* VTaO5 (space group #11), (001)-plane biaxial strain: +1.2%: PBE+D3(BJ) volume 12 A^3/atom; vs experiment: unstrained VTaO5 (Pnma): volume = 16.19 Å³/atom (diffraction)
* MoMnB2 (space group #119): GGA-PBEsol volume 9 A^3/atom
* germanium(II) oxide (space group #129): rVV10 volume 15 A^3/atom
* K (space group Im-3m): r²SCAN volume 76 A^3/atom; vs experiment: volume = 71.77 Å³/atom (66 K, diffraction)
* IrRu2MoO8 (space group #47): GGA-PBE volume 11 A^3/atom
* NbSi7C8 (space group #156): MACE-MPA-0 (machine-learned potential) volume 11 A^3/atom
* TiMn2 (space group P63/mmc), +2% biaxial strain in the (0001) plane: PET-OMat-S (machine-learned potential) volume 13 A^3/atom; vs experiment: unstrained TiMn2 (P63/mmc): volume = 13.27 Å³/atom (diffraction)
* CrMnB8 (space group C2/m), +0.5% biaxial strain in the (001) plane: MACE-MPA-0 (machine-learned potential) volume 8 A^3/atom
* rock-salt tin monotelluride (space group #225): GGA-PBE volume 33 A^3/atom; vs experiment: volume = 31.11 Å³/atom (diffraction)
* fcc iridium (space group #225), 4 GPa: GFN1-xTB (tight binding) volume 15 A^3/atom; vs experiment: Ir (Fm-3m) at ambient pressure: volume = 14.15 Å³/atom (diffraction)
* TiThB4 (space group #65): PET-MAD-S 1.6 (machine-learned potential) volume 11 A^3/atom
* Mn2SrAs2 (space group #164): GGA-PBEsol volume 21 A^3/atom
* PtCs2C2 (space group #164): GGA-PBE volume 30 A^3/atom; vs experiment: volume = 28.71 Å³/atom (diffraction)
* matlockite-type CaFCl: MACE-MPA-0 (machine-learned potential) volume 17 A^3/atom; vs experiment: volume = 17.23 Å³/atom (diffraction)
* Sn4S5Se3 (space group #160), (0001)-plane biaxial strain: -1.6%: LDA volume 23 A^3/atom
* Al3Cu2Rh (space group #42), 10 GPa: PET-OMat-S (machine-learned potential) volume 13 A^3/atom
* Zn3InGaO6 (space group R3m): r2SCAN+D3(BJ) volume 12 A^3/atom
* WV8Ta3 (space group #160): PET-OMat-S (machine-learned potential) volume 15 A^3/atom
* beta-tin(II) sulfide, [001] axis strained uniaxially by +1.2%: rev-vdW-DF2 volume 24 A^3/atom; vs experiment: unstrained SnS (Pnma): volume = 24.19 Å³/atom (diffraction)
* KLaZr2O6 (space group Amm2): GGA-PBEsol volume 14 A^3/atom
* MoSi3C4 (space group P3m1): r²SCAN volume 11 A^3/atom
* TiZrSr2O6 (space group #87), 6 GPa: PET-OMAD-S (machine-learned potential) volume 12 A^3/atom
* AlInO3 (space group #194): PBEsol+D3(BJ) volume 11 A^3/atom
* WGaN2 (space group #194): GGA-PBEsol volume 11 A^3/atom
* AlHf (space group #187), [1-100] axis strained uniaxially by -2%: GGA-PBE volume 20 A^3/atom
* SnPb4S5 (space group #71): LDA volume 25 A^3/atom
* sulphur (space group #55): LDA volume 19 A^3/atom; vs experiment: S (Fddd): volume = 25.78 Å³/atom (diffraction)
* Ta (space group Im-3m): MS2 volume 18 A^3/atom; vs experiment: volume = 18.06 Å³/atom (diffraction)
* pyrophanite (manganese(II) titanate): SevenNet-0 (machine-learned potential) volume 11 A^3/atom; vs experiment: volume = 10.89 Å³/atom (diffraction)
* Au4NCl (space group #119), 8 GPa: r²SCAN volume 17 A^3/atom
* Al10MoW (space group #149), 16 GPa: PET-OMat-S (machine-learned potential) volume 14 A^3/atom
* nickel monosulfide (space group #225): r²SCAN volume 13 A^3/atom; vs experiment: NiS (R3m): volume = 14.02 Å³/atom (diffraction)